With rigid-ion Morse (force field), we obtain for Ba2SrTi3O9 (space group Cmmm) (at p = 16 GPa) an average volume per atom of 11.6 Å^3/atom.

With PBEsol, we obtain for LaZn2InAs (space group P4/nmm) an average volume per atom of 21.2 Å^3/atom.

With LDA, we obtain for monoclinic indium monoselenide an average volume per atom of 24.5 Å^3/atom.

With PBE, we obtain for Co2RuSi6 (space group P-3m1) an average volume per atom of 13.6 Å^3/atom.

With PBE, we obtain for ScInAl2N4 (space group P3m1) (-2.25% (11-20) biaxial strain) an average volume per atom of 12.6 Å^3/atom.

Calculations on Ga2In3N4As (space group Imm2) with LDA yield an average volume per atom of 15.5 Å^3/atom.

Calculations on WGeSi (space group Cm) ([001] axis strained uniaxially by +1.6%) with PBEsol yield an average volume per atom of 14.3 Å^3/atom.

Calculations on Bi2FeAlO6 (space group R3) ([1-100] axis strained uniaxially by -1.2%) with PBE (remark: not the ground state) yield an average volume per atom of 12.3 Å^3/atom.

In the lab, unstrained ZrO2 (P21/c) shows a volume of 11.88 Å³/atom (diffraction). With rigid-ion Morse (force field), we obtain for monoclinic zirconia (space group P2_1/c) (-0.75% (001) biaxial strain) an average volume per atom of 11.7 Å^3/atom.

Calculations on SrCa6Cd (space group P4/mmm) with PBEsol yield an average volume per atom of 37.3 Å^3/atom.

As measured, CuSn (P63/mmc) has a volume of 19.33 Å³/atom (diffraction). Calculations on CuSn (space group P6/mmm) with SevenNet-0 (machine-learned potential) yield an average volume per atom of 19.5 Å^3/atom.

Calculations on Ti2CN (space group Pmmn) ([010] axis strained uniaxially by +1.6%) with r2SCAN yield an average volume per atom of 9.9 Å^3/atom.